With r2SCAN, we obtain for LaPdSi3 (space group I4mm, No. 107) a volume of 18 Å³ per atom.
With r2SCAN, we obtain for CsPt4Al4 (space group I4/m) a volume of 20 Å³ per atom.
With r2SCAN+rVV10, we obtain for TaTe2Cl2 (space group P-1, No. 2) a volume of 27 Å³ per atom.
With r2SCAN, we obtain for half-Heusler MgNiSb (space group F-43m, No. 216) a volume of 18 Å³ per atom.
With r2SCAN+rVV10, we obtain for Pt5AgP (space group P4/mmm, No. 123) a volume of 15 Å³ per atom.
With PBE, we obtain for CeRh2Si2 (space group I4/mmm) a volume of 17 Å³ per atom.
Calculations on BaRu2GeAs (space group I4mm, No. 107) with r2SCAN yield a volume of 21 Å³ per atom.
Calculations on La2Zr2O7 (space group Fd-3m) with r2SCAN yield a volume of 14 Å³ per atom. Experimentally, La2Zr2O7 (Fd-3m) has a volume of 14.26 Å³/atom (diffraction).
Calculations on Rb4ICl3 (space group Im-3m) with r2SCAN+rVV10 yield a volume of 33 Å³ per atom.
With r2SCAN+rVV10, we obtain for NaRuRhP2 (space group I-4m2, No. 119) a volume of 15 Å³ per atom.
Calculations on EuZnAsF (space group R-3m, No. 166) with r2SCAN yield a volume of 20 Å³ per atom.
With PBE, we obtain for ZrNiCuAs2 (space group P3m1, No. 156) a volume of 17 Å³ per atom.
Calculations on Ca3PF3 (space group Pm-3m, No. 221) with r2SCAN+rVV10 yield a volume of 21 Å³ per atom.
Calculations on Cs2ZnH4 (space group P-3m1) with r2SCAN+rVV10 yield a volume of 22 Å³ per atom.
Calculations on ZrCd3 (space group Pm-3m, No. 221) with r2SCAN yield a volume of 21 Å³ per atom. In experiments on ZrCd3 (P4/mmm), the volume is 20.99 Å³/atom (diffraction).
With r2SCAN+rVV10, we obtain for Cs2Pd7Sb2 (space group P321) a volume of 28 Å³ per atom.
With r2SCAN, we obtain for Pt2ZrAl (space group P63/mmc) a volume of 17 Å³ per atom.
With r2SCAN, we obtain for Heusler LuPd2In a volume of 18 Å³ per atom.
With r2SCAN+rVV10, we obtain for CsAuGa2Al4 (space group P4/mmm, No. 123) a volume of 21 Å³ per atom.
With r2SCAN, we obtain for LaMgSi (space group P4/nmm) a volume of 24 Å³ per atom.
With r2SCAN, we obtain for LaNdThAl6 (space group P-6m2, No. 187) a volume of 24 Å³ per atom.
With r2SCAN+rVV10, we obtain for CuSe3I (space group Pmna) a volume of 27 Å³ per atom. Experimentally, CuSe3I (R-3m) has a volume of 27.06 Å³/atom (diffraction).
With HSE06, we obtain for TlCu3Se2 (space group C2/m, No. 12) a volume of 20 Å³ per atom.
With PBE, we obtain for CsPt2Ge2 (space group Fmmm, No. 69) a volume of 27 Å³ per atom.
Calculations on Zr5Sn13O36 (space group P-1, No. 2) with r2SCAN yield a volume of 12 Å³ per atom.
Calculations on OsRh2Ir2 (space group P6_3/mmc, No. 194) with r2SCAN yield a volume of 14 Å³ per atom.
Calculations on wurtzite lanthanum mononitride with r2SCAN+rVV10 yield a volume of 22 Å³ per atom. Measurements on LaN (Fm-3m) find a volume of 18.62 Å³/atom (diffraction).
Calculations on CaPb(BO3)2 (space group R-3, No. 148) with r2SCAN+rVV10 yield a volume of 12 Å³ per atom.
With PBE, we obtain for AcTe (space group Fm-3m, No. 225) a volume of 37 Å³ per atom.
With r2SCAN, we obtain for Na3Sc2(PO4)3 (space group R32, No. 155) a volume of 13 Å³ per atom. When Na3Sc2(PO4)3 (Cc) is measured, the volume is 13.03 Å³/atom (diffraction).
With r2SCAN+rVV10, we obtain for Ba3MgS3Cl2 (space group Pnma, No. 62) a volume of 28 Å³ per atom.
Calculations on BiUO (space group P4/nmm) with r2SCAN yield a volume of 21 Å³ per atom.